DFT results

crystal  symmetry  case  experiment  method  average volume per atom [A^3/atom]
MgSiO3  R3c  at 3 GPa  MgSiO3 (Pbca) at ambient pressure: volume 10.42 Å³/atom (diffraction)  revTPSS  8
F₆NaRh  R-3  -  -  AM05  15
ZrTaSi  P4/nmm  -  -  PBEsol  18
Mo₅Sc  C2/m  under 6 GPa pressure  -  WC  16
Al₂Cd₂Se₆Zn  P1  -  -  PBEsol  26
BiCuSn  F-43m  under 1.5 GPa pressure  -  PBEsol+D3(BJ)  22
BaHMgP  P6₃mc  -  -  r2SCAN+D3(BJ)  23
CTa₂  P-31m  -  CTa2 (P-3m1): volume 13.77 Å³/atom (293 K, diffraction)  r²SCAN  14
Li4OBrI  I4mm  -  -  r²SCAN  17
ST12 Ge  -  -  volume 20.45 Å³/atom (diffraction)  GFN1-xTB (tight binding)  22
Ge2Te3  P-31m  -  -  LDA  28
Al₂Bi₂Ga₃Sb₃  C2  -  -  r2SCAN+D4  30
AlTaTiW  Imm2  -  -  HSEsol+SOC  16
Ag3AlB8  P6/mmm  -  -  r²SCAN  10
F₆RbW  R-3  -  -  HSE06  18
O₃Pb₂Zn  Immm  -  -  PBEsol  15
CuKMgS₂  P2/c  under 3 GPa pressure  -  PBEsol  21
Nb₂PtW  Immm  -  -  PET-OMat-S (machine-learned potential)  17
Ca₂Ir₃La₂RuSn₄  Fmm2  -  -  r²SCAN  24
Ba3AlO5  I4/mcm  -  -  vdW-DF3-opt2  17
Cu₂Ga  P-3m1  -  -  r²SCAN  12
NiAlSb  F-43m  -  -  HISS  17
AuCuGa₂O₄  P-6m2  -  -  r²SCAN  11
ordered Rb₁.₂₅K₀.₇₅S  Pm  -  -  LDA  30
Hf₂S  P-3m1  -  -  LDA  18
GeMg₂O₄  Imma  under 12 GPa pressure  GeMg2O4 (Fd-3m) at ambient pressure: volume 10.01 Å³/atom (diffraction)  rigid-ion Morse (force field)  10
scheelite-type O₄VY  -  -  O4VY (I41/amd): volume 13.28 Å³/atom (diffraction)  SOGGA  12
Hg₂MgSeTe₂  Imm2  under 3 GPa pressure  -  PBEsol  30
GeMgO₄Zn  Imma  -  -  r2SCAN+D3(BJ)-ATM  10
ordered AlAs₀.₅Sb₀.₅  Pmn2₁  under 3 GPa pressure  -  r²SCAN  25
Al₂TaW₅  P-4m2  -  -  PET-OMAD-S (machine-learned potential)  15
MoO₃  R-3c  -  MoO3 (Pnma): volume 12.68 Å³/atom (293 K, diffraction)  PBEsol  13